Compound & Symmetry & Method & Result & lab value \\
\hline
SrIn2As2 & P63/mmc & MS2 & unit-cell edge length a 4.242 angstrom; c 18.117 angstrom & a = 4.215, c = 18.067 Å (hexagonal) \\
C15 ScAl2 & Fd-3m & HSE06 hybrid DFT & unit-cell edge length a 7.565 angstrom & a = 7.58 Å (Cu2Mg type) \\
rock salt europium(II) selenide & - & B3LYP & unit-cell edge length a 6.299 angstrom & a = 6.19 Å (NaCl type, 298 K) \\
InBr & Cmcm & r2SCAN+D3 & unit-cell edge length a 4.539 angstrom; unit-cell parameter b 12.247 angstrom; c 4.524 angstrom & a = 4.46, b = 12.39, c = 4.73 Å (diffraction, on the paper's own axes) \\
orthorhombic RbPSe$_{6}$ & No. 29 & HSE06 hybrid DFT & unit-cell edge length a 12.226 angstrom; unit-cell parameter b 7.095 angstrom; c 11.741 angstrom & a = 11.776, b = 6.858, c = 11.46 Å (293 K, diffraction, on the paper's own axes) \\
monoclinic LuCd$_{4}$O(BO$_{3}$)$_{3}$ & No. 8 & LAK & unit-cell edge length a 7.996 angstrom; unit-cell parameter b 15.897 angstrom; c 3.485 angstrom; lattice angle β 100.08 ° & - \\
orthorhombic Cs$_{3}$Cu$_{2}$I$_{5}$ & No. 62 & r2SCAN+D4 & unit-cell edge length a 10.202 angstrom; unit-cell parameter b 11.665 angstrom; c 14.299 angstrom & a = 10.147, b = 11.675, c = 14.386 Å (diffraction, on the paper's own axes) \\
cubic cerium hexaboride & No. 221 & revPBE & unit-cell edge length a 4.140 angstrom & a = 4.14 Å (cubic) \\